Simulation summary

According to MACE-MPA-0 (machine-learned potential), monoclinic Sc₂YGa₃N₆ (space group Cm) (remark: without LO-TO splitting) has a highest-frequency Γ mode without LO–TO splitting of 616 cm-1.
At the DFT (PBEsol) level, tetragonal ordered Cs₀.₅K₀.₅F (space group P4/mmm) (remark: without LO-TO splitting) shows a highest-frequency Γ mode without LO–TO splitting of 206 cm-1.
At the DFT (r2SCAN) level, monoclinic PbSi₅Ge₆ (space group C2) (remark: without LO-TO splitting) shows a highest-frequency Γ mode without LO–TO splitting of 408 cm-1.
At the PET-OMat-S (machine-learned potential) level, an ultrathin sheet of GeSb₂Se₂Te₂ (remark: without LO-TO splitting) shows a highest-frequency Γ mode without LO–TO splitting of 185 cm-1.
As measured, unstrained RbAgF3 (tetragonal distorted perovskite, I4/mcm) has a highest zone-centre phonon of 477 cm⁻¹ (powder, 300 K, Raman). At the SevenNet-0 (machine-learned potential) level, cubic RbAgF₃ (space group Pm3̄m) (+1% uniaxial strain parallel to [111]) (remark: without LO-TO splitting) shows a highest-frequency Γ mode without LO–TO splitting of 328 cm-1.
At the DFT (PBEsol) level, Li2Ag2SeTe (space group P4mm) (remark: without LO-TO splitting) shows a highest-frequency Γ mode without LO–TO splitting of 301 cm-1.
Measurements on WSi2 (I4/mmm) find a highest zone-centre phonon of 450 cm⁻¹ (film, Raman scattering). According to DFT (PBEsol), alpha-tungsten silicide (under biaxial strain of -0.5% in the (001) plane) (remark: without LO-TO splitting) has a highest-frequency Γ mode without LO–TO splitting of 443 cm-1.
Experimentally, BaO2 (I4/mmm) has a highest zone-centre phonon of 843 cm⁻¹ (powder, Raman). According to DFT (PBE), tetragonal barium dioxide (remark: without LO-TO splitting) has a highest-frequency Γ mode without LO–TO splitting of 881 cm-1.
At the DFT (PBEsol) level, monoclinic ordered CuIn₀.₅Al₀.₅O₂ (space group C2/m) (under biaxial strain of +0.5% in the (001) plane) (remark: without LO-TO splitting) shows a highest-frequency Γ mode without LO–TO splitting of 697 cm-1.
Experiment gives InAs (P63mc) a highest zone-centre phonon of 217.2 cm⁻¹ (nanostructure, 78 K, Raman scattering). According to PET-OMAD-S (machine-learned potential), wurtzite indium monoarsenide (space group P6₃mc) (under biaxial strain of +3% in the (0001) plane) (remark: without LO-TO splitting) has a highest-frequency Γ mode without LO–TO splitting of 198 cm-1.
In experiments on WSSe (Janus 2H-type monolayer, P3m1), the highest zone-centre phonon is 423 cm⁻¹ (monolayer, 10 K, Raman). At the GFN1-xTB (tight binding) level, rhombohedral WSSe (space group R3m) ((0001) in-plane biaxial strain of +1.5%, no out-of-plane cell relaxation) (remark: without LO-TO splitting) shows a highest-frequency Γ mode without LO–TO splitting of 411 cm-1.
According to DFT-LDA, cubic ordered Si₀.₃₇₅Ge₀.₆₂₅ (space group P4̄3m) (remark: without LO-TO splitting) has a highest-frequency Γ mode without LO–TO splitting of 410 cm-1.
In the lab, unstrained NbC (Fm-3m) shows a zone-centre TO phonon of 567 cm⁻¹ (zone-centre optical mode, TO and LO not distinguished). At the DFT (PBE) level, B1 niobium(IV) carbide ((001) in-plane biaxial strain of +2.25%, no out-of-plane cell relaxation) (remark: without LO-TO splitting) shows a highest-frequency Γ mode without LO–TO splitting of 520 cm-1.
At the DFT-LDA level, Cd4HgSe5 (space group Imm2) (remark: without LO-TO splitting) shows a highest-frequency Γ mode without LO–TO splitting of 211 cm-1.
At the DFT (PBEsol) level, θ-tantalum(III) nitride (space group P6̄m2) (remark: without LO-TO splitting) shows a highest-frequency Γ mode without LO–TO splitting of 554 cm-1.
As measured, unstrained SnO2 (P42/mnm) has a highest zone-centre phonon of 781 cm⁻¹ (Raman). At the DFT (PBE) level, cassiterite (tin(IV) oxide) (under biaxial strain of +2% in the (001) plane) (remark: without LO-TO splitting) shows a highest-frequency Γ mode without LO–TO splitting of 652 cm-1.
According to PET-OMat-S (machine-learned potential), YZn4Al8 (space group I4/mmm) (remark: without LO-TO splitting) has a highest-frequency Γ mode without LO–TO splitting of 296 cm-1.
At the SevenNet-0 (machine-learned potential) level, monoclinic LaYCo₄P₄ (space group C2/m) (remark: without LO-TO splitting) shows a highest-frequency Γ mode without LO–TO splitting of 346 cm-1.
In experiments on PbTiO3 (P4mm), the highest zone-centre phonon is 794 cm⁻¹ (tetragonal, single crystal, A1(LO3) mode, Raman). According to DFT (PBEsol), tetragonal PbTiO3 (space group P4mm) (remark: without LO-TO splitting) has a highest-frequency Γ mode without LO–TO splitting of 653 cm-1.
At the DFT (PBEsol) level, tetragonal ordered CdS₀.₄Se₀.₄Te₀.₂ (space group I4̄m2) (-4.5% uniaxial strain parallel to [001]) (remark: without LO-TO splitting) shows a highest-frequency Γ mode without LO–TO splitting of 271 cm-1.
At the PET-MAD-S 1.6 (machine-learned potential) level, ScInN2 (space group Pmmn) (remark: without LO-TO splitting) shows a highest-frequency Γ mode without LO–TO splitting of 594 cm-1.
When unstrained Te (P3221) is measured, the highest zone-centre phonon is 141 cm⁻¹ (Raman at room temperature). According to PBE+D3(BJ), trigonal Te (space group P3121) (+1.5% biaxial strain in the (10-10) plane, other dimensions held) (remark: without LO-TO splitting) has a highest-frequency Γ mode without LO–TO splitting of 126 cm-1.
According to DFT (PBE), Na2PdI6 (space group I4/mmm) (remark: without LO-TO splitting) has a highest-frequency Γ mode without LO–TO splitting of 203 cm-1.
At the MACE-MPA-0+D3(BJ) (machine-learned potential) level, tetragonal YTiAl₂O₆ (space group I4̄2m) (remark: without LO-TO splitting) shows a highest-frequency Γ mode without LO–TO splitting of 834 cm-1.
According to DFT (PBE), B2 NiMn (space group Pm-3m) (+2% biaxial strain in the (001) plane, other dimensions held) (remark: without LO-TO splitting) has a highest-frequency Γ mode without LO–TO splitting of 227 cm-1.
According to GFN1-xTB (tight binding), cubic ordered CuI₀.₂₅Cl₀.₇₅ (space group P4̄3m) (under biaxial strain of -3% in the (111) plane) (remark: without LO-TO splitting) has a highest-frequency Γ mode without LO–TO splitting of 254 cm-1.
Experiment gives CdTe (F-43m) a highest zone-centre phonon of 141 cm⁻¹ (Raman scattering). According to DFT (PBE), zinc-blende CdTe (space group F-43m) (remark: without LO-TO splitting) has a highest-frequency Γ mode without LO–TO splitting of 130 cm-1.
At the DFT (PBE) level, B2 iron rhodium (space group Pm3̄m) (remark: without LO-TO splitting) shows a highest-frequency Γ mode without LO–TO splitting of 184 cm-1.
At the CHGNet 0.3.0 (machine-learned potential) level, LaRu3Si2 (space group P6/mmm) (at 12 GPa) (remark: without LO-TO splitting) shows a highest-frequency Γ mode without LO–TO splitting of 370 cm-1.
According to PET-OMAD-S (machine-learned potential), trigonal HfTi₂Mo₃N₆ (space group P3m1) (remark: without LO-TO splitting) has a highest-frequency Γ mode without LO–TO splitting of 601 cm-1.
According to DFT (PBE), cubic FeNi (space group Pm3̄m) (remark: without LO-TO splitting) has a highest-frequency Γ mode without LO–TO splitting of 203 cm-1.
In the lab, unstrained SiO2 (P42/mnm) shows a highest zone-centre phonon of 966.2 cm⁻¹ (Raman). At the DFT (r2SCAN) level, stishovite (SiO2) (space group P42/mnm) (+2.4% uniaxial strain along [110], other dimensions held) (remark: without LO-TO splitting) shows a highest-frequency Γ mode without LO–TO splitting of 933 cm-1.